DFT results

Within r²SCAN, C₄H₁₄Br₂CoN₂O₆ (space group P2₁/c, monoclinic) (constrained to the C₄H₁₄Cl₂CoN₂O₆ lattice) (remark: without LO-TO splitting) is found to have a highest phonon wavenumber at q = 0 (without LO–TO splitting) of 3553 cm^-1.
Within r²SCAN+D3(BJ), C₆H₆BFO₂ (space group P2₁/c, monoclinic) (+1% isotropic strain within the (010) plane) is found to have a V/N of 9.4 A^3/atom. Experiment gives unstrained C6H6BFO2 (P21/c) a volume of 9.74 Å³/atom (100 K, diffraction).
Cu₂HgSiSe₄ (space group I4̄2m, tetragonal) was studied in MACE-MPA-0 (machine-learned potential), where its V/N equals 23.4 A^3/atom.
Within GGA-PBEsol, Ti₅C₂N₃ (space group Immm, orthorhombic) (+1.5% isotropic strain within the (001) plane) is found to have a DOS near EF (about ±0.2 eV) of 0.351 states/eV per atom, an E_strain of 8.120 meV atom⁻¹ and an average in-plane normal stress (+ tensile, − compressive) of 8.981 GPa.
LiO₂I (space group P4₂/ncm, tetragonal) was studied in BEEF-vdW, where its harmonic average of the effective mass of holes over crystal directions equals 0.898 m_0.
Within AM05, B₇N₂P₅ (space group I4̄m2, tetragonal) is found to have a conduction-band effective mass of 0.31 m_0.
Al8N2P4SbAs (space group Amm2) was studied in r²SCAN, where its maximum distance from P to its first-shell neighbors equals 2.373 Å.
Within HSE, MgZnHg₄S₂Se₄ (space group Cm, monoclinic) is found to have a calculated bandgap of 1.02 eV.
Pd2Co3Ni2 (space group R3m) was studied in PBEsol+DMFT, where its largest long-lived d-shell local moment in the paramagnetic state equals 1.565 μB, its largest instantaneous d-electron local moment equals 1.877 μB and its mass enhancement m*/m equals 4.346.
Within MACE-MPA-0 (machine-learned potential), CrPt₆P (space group P4/mmm, tetragonal) is found to have a C44 of 56.72 GPa, a Poisson's ratio νH in the Hill approximation of 0.382, a longitudinal sound velocity vl (polycrystalline) of 4.101 km s⁻¹, a polycrystalline shear wave velocity of 1.794 km s⁻¹ and a θD from elastic constants of 243.9 K.
Zn2HgSe3 (space group P1) was studied in DFT-LDA, where its calculated min. direct gap equals 0.455 eV.
IrMn₂Al₃ (space group P4/mmm, tetragonal) was studied in SevenNet-0 (machine-learned potential), where its minimum optical phonon frequency ω_min at the Γ point (imaginary modes negative) equals -115.7 cm^-1.
Within HSE, LaTlInYSe₄ (space group P2/m, monoclinic) is found to have a calculated min. direct gap of 1.698 eV.
Within GGA-PBEsol, AgAu₃In (space group P1̄, triclinic) is found to have a volumetric mass density of 14.40 g cm⁻³, an average distance from each atom to its closest neighbor of 2.775 Å, a lattice constant a of 5.262 Å, a cell length b of 5.464 Å, a lattice parameter c of 7.288 Å and an average first-shell bond length around the Au site of 2.931 Å.
Within MACE-MPA-0 (machine-learned potential), Pd8AgGe2 (space group C2/m) is found to have a GH of 38.78 GPa, a VRH Young's modulus of 105.9 GPa, a Poisson's ratio νH in the Hill approximation of 0.365, a longitudinal sound velocity vl (polycrystalline) of 4.143 km s⁻¹, a polycrystalline shear wave velocity of 1.911 km s⁻¹ and a θD from elastic constants of 256.0 K.
AuCu3-type PuAl₃ (+1.5% isotropic strain within the (001) plane) was studied in DFT-LDA, where its V/N equals 18.5 A^3/atom.
Sc4Sb2PSe (space group P4/mmm) (on the lattice of Sc4As2PSe) was studied in HSE, where its B0 equals 129 GPa.
potassium antimony hexafluoride (space group Fm3̄m, cubic) (+1.5% [001] uniaxial strain) was studied in PET-MAD-S 1.6+D3(BJ) (machine-learned potential), where its E_strain equals 0.811 meV atom⁻¹ and its applied uniaxial stress (σ > 0 for tension) equals 0.724 GPa.
Within GGA-PBEsol, NaInAsH (space group P63mc) is found to have a V/N of 20.9 A^3/atom.
SiO2 (space group P6222) was studied in r²SCAN (remark: doubtful), where its harmonic average of the effective mass of holes over crystal directions equals 2.768 m_0.
Within DD-r²SCANH, Mg6GeO8 (space group Fm-3m) (+0.8% biaxial strain in the (001) plane) is found to have a calculated bandgap of 7.93 eV.
C₆H₆BrN (space group P2₁/m, monoclinic) was studied in r²SCAN+D3(BJ), where its calculated bandgap equals 3.98 eV.
Nb₇Ti (space group I4/mmm, tetragonal) was studied in PBEsol+DMFT, where its calculated bandgap equals 0.00 eV. Experimentally, Nb0.875Ti0.125 (alloy, Im-3m) has a band gap of 0 eV (a metal, no gap).
GeSi5 (space group P3m1) (-2.4% uniaxial strain along [11-20]) was studied in r²SCAN, where its calculated bandgap equals 0.25 eV.
Within GGA-PBEsol, Ba₂Au₆SiGe (space group P4mm, tetragonal) (at p = 4 GPa) is found to have a V/N of 21.3 A^3/atom.
InBi (space group P2/m) (P2/m order with 42% unlike pairs) was studied in SCAN, where its DOS near EF (about ±0.4 eV) equals 0.480 states/eV per atom.
Within HSE, Cd₂Hg₂Se₃S (space group Pm, monoclinic) is found to have a volumetric mass density of 6.546 g cm⁻³, an average distance from each atom to its closest neighbor of 2.613 Å, a lattice constant a of 6.095 Å, a cell length b of 4.318 Å, a lattice parameter c of 8.626 Å and a ∠(a, c) of the conventional cell of 90.01 deg.
ScNb₂O₆ (space group P1̄, triclinic) was studied in MACE-MPA-0 (machine-learned potential) (remark: without LO-TO splitting), where its highest phonon wavenumber at q = 0 (without LO–TO splitting) equals 664 cm^-1.
Nb₄Zn₃ (space group P6/mmm, hexagonal) was studied in PET-OMat-S (machine-learned potential), where its GH equals 76.15 GPa, its VRH Young's modulus equals 194.2 GPa, its C11 equals 245.3 GPa, its C12 equals 109.4 GPa, its C13 equals 71.70 GPa and its C33 equals 298.5 GPa.
Within GGA-PBEsol, KNa₂Au₃AsP (space group Cm, monoclinic) (Cm ordered phase) (remark: doubtful: the gap is so narrow that the bands may be crossed or inverted) is found to have a calculated bandgap of 0.10 eV.
Within N12, NaVF₃ (space group Imma, orthorhombic) is found to have a largest single-site spin moment (m_max) of 2.667 μB.
CaZn₃O₄ (space group Cm, monoclinic) was studied in GGA-PBEsol (remark: doubtful), where its total (electronic + ionic) dielectric constant equals 9.7.